First-principles data

Y10PN (space group No. 10), +3% biaxial strain in the (001) plane, other dimensions held
functional: DFT-r2SCAN
theoretical band-gap energy: 0.00 eV

RbYS2 (space group No. 166)
functional: PBE0-1/3
theoretical band-gap energy: 4.60 eV
measured: RbYS2 (R-3m): band gap 4.04 eV (doped, band edge in photoluminescence excitation)

GaSbSSe3 (space group No. 1)
functional: DFT-HSE06
theoretical band-gap energy: 2.32 eV

ZnSnAsSb (space group No. 9)
functional: DFT-PBEsol
theoretical band-gap energy: 0.00 eV

Pt3Rh (space group No. 65)
functional: AM05
theoretical band-gap energy: 0.00 eV

Zr2Ta2C3Si (space group Imm2)
functional: rev-vdW-DF2
theoretical band-gap energy: 0.00 eV

Cs2AgBiCl6 double perovskite (space group Fm-3m)
functional: GW (G0W0@HSE06)
theoretical band-gap energy: 3.85 eV
measured: optical gap 2.61 eV (UV-vis absorption)

theta-Al2O3, -1% uniaxial strain along [010]
functional: DFT-HSE06
theoretical band-gap energy: 6.62 eV
measured: unstrained Al2O3 (θ, C2/m): band gap 7.4 eV

BeCd2Zn2Te5 (space group R3m)
functional: AM05+U
theoretical band-gap energy: 0.95 eV

ordered Sr0.5Ca0.5AlSiO4F (space group No. 5), -2.25% biaxial strain in the (010) plane, other dimensions held
functional: PBEsol+D3(BJ)
theoretical band-gap energy: 5.54 eV

TiNbVBi (space group No. 139), +1% biaxial strain in the (100) plane, other dimensions held
functional: DFT-PBEsol
theoretical band-gap energy: 0.00 eV

ordered Sn0.25Ge0.5Si0.25O2 (space group No. 12)
functional: DFT-HSE06
theoretical band-gap energy: 4.03 eV

MoN (space group No. 194), +0.5% uniaxial strain along [0001]
functional: DFT-HSE06
theoretical band-gap energy: 0.00 eV
measured: unstrained MoN (P63mc): band gap 0 eV (a metal, no gap)

AlB2N3 (space group No. 156), at 5 GPa
functional: rSCAN
theoretical band-gap energy: 3.65 eV

NaLi3Cl3Br (space group Pm-3m)
functional: DFT-HSE06
theoretical band-gap energy: 6.94 eV

ordered Si1.5Ge0.5N2O (space group No. 1)
functional: DD-r²SCANH
theoretical band-gap energy: 7.19 eV

CoPSe (space group No. 198), on the lattice of RhPSe
functional: OFR2
theoretical band-gap energy: 0.80 eV

RbScS2 (space group No. 194), on the lattice of CsScS2
functional: DFT-r2SCAN
theoretical band-gap energy: 2.16 eV

NbWSSe3 (space group P3m1), -0.8% biaxial strain in the (0001) plane
functional: HSEsol
theoretical band-gap energy: 0.00 eV

LaCuZnAl2 (space group No. 119), on the lattice of LaAuZnAl2
functional: BLYP
theoretical band-gap energy: 0.00 eV

L12 Pt3Sn, +1% biaxial strain in the (111) plane, other dimensions held
functional: DFT-HSE06
theoretical band-gap energy: 0.00 eV

CsNa2CuO2 (space group No. 139)
functional: DFT-PBEsol
theoretical band-gap energy: 1.87 eV

NbRuCo2 (space group No. 123), +4.5% shear strain between [001] and [110]
functional: DFT-HSE06
theoretical band-gap energy: 0.00 eV

MgCu6In (space group P-6m2)
functional: DFT-HSE06
theoretical band-gap energy: 0.00 eV

ordered Ga0.8In0.2N (space group No. 71)
functional: DFT-HSE06
theoretical band-gap energy: 1.68 eV
measured: Ga0.8In0.2N (alloy, P63mc): band gap 2.66 eV (film, 45 nm, band-edge photoluminescence peak)

Ir2RhCu (space group No. 99)
functional: DFT (LDA)
theoretical band-gap energy: 0.00 eV

AgMnInTe3 (space group No. 1), +3% biaxial strain in the (100) plane, other dimensions held
functional: WC
theoretical band-gap energy: 0.27 eV

Sr2LaSi6 (space group P6/mmm)
functional: AM05+SOC
theoretical band-gap energy: 0.00 eV

gamma-GaSe (space group R3m), -2% uniaxial strain along [1-100]
functional: DD-r²SCANH
theoretical band-gap energy: 2.31 eV
measured: unstrained GaSe (R3m): band gap 2.1 eV (Photoluminescence)

Ga6Se5S (space group P3m1), at 3 GPa
functional: HISS
theoretical band-gap energy: 1.88 eV

Hf2Zr2N3 (space group I4/mmm)
functional: optB86b-vdW
theoretical band-gap energy: 0.00 eV

TaRu2Sb (space group P4/mmm), on the lattice of HfRu2Sb
functional: WC
theoretical band-gap energy: 0.00 eV